[AM05] bismuth antimonide in P2/c, No. 13, +0.5% biaxial strain in the (001) plane: volume per atom = 33.8 A^3/atom
[RPBE] ZrSi2O6 in C2, -2% uniaxial strain along [100]: hole effective mass mh* harmonically averaged over directions = 3.972 m₀, strain energy Es = 1.224 meV per atom, applied uniaxial stress (σ > 0 for tension) = -1.176 GPa
[PET-MAD-S 1.6 (machine-learned potential)] ordered In0.5Ga0.5Se0.5Te0.5 in Fmmm, No. 69, +2.25% biaxial strain in the (001) plane: volume per atom = 29.5 A^3/atom
[PET-OMat-S (machine-learned potential)] manganese tetraphosphide in I4/mmm, No. 139, started as Immm (remark: not the ground state): volume per atom = 15.0 A^3/atom [experiment: MnP4 (P-1): volume = 14.60 Å³/atom (diffraction)]
[HSE06@PBE] α-lead tin tetrafluoride in P4/nmm, No. 129: calculated bandgap energy = 4.24 eV [experiment: PbSnF4 (fluorite, Fm-3m): band gap = 3.5 eV (quenched to room temperature)]
[PBE] Fe4SnGe7 in Amm2, +2% biaxial strain in the (100) plane, other dimensions held: electronic DOS in a window of about ±0.4 eV centered on the Fermi energy = 0.532 states/eV per atom, spin polarisation in the vicinity of the Fermi level = -21.91 %, maximum site-projected spin moment = 1.400 Bohr magnetons
[PBE] AuSn3 in Fm-3m, No. 225 (remark: doubtful): mean Fermi velocity ⟨vF⟩ = 9.672 10⁵ m/s
[SCAN] ordered GaP0.75As0.25 in Cm, No. 8, -1.5% uniaxial strain along [010]: hole effective mass mh* harmonically averaged over directions = 0.192 m₀
[PET-OMat-S (machine-learned potential)] Sr2HfPbO6 in P4/mmm, No. 123: bulk modulus = 133 GPa
[GW (G0W0 from LDA)] wurtzite ZnO in P63mc, +1% uniaxial strain along [0001], other dimensions held: calculated smallest direct gap = 2.144 eV [experiment: unstrained ZnO (wurtzite, P63mc): band gap = 3.4 eV (300 K)]
[PBE] CdSnSi2O7 in C2: ΔHf = -2.14 eV per atom
[Stillinger-Weber (force field)] ordered Cd0.625Zn0.375S0.125Se0.875 in R3m, No. 160, -3.6% biaxial strain in the (0001) plane, other dimensions held: strain energy Es = 32.13 meV per atom, avg. in-plane stress (+ = tension) = -5.831 GPa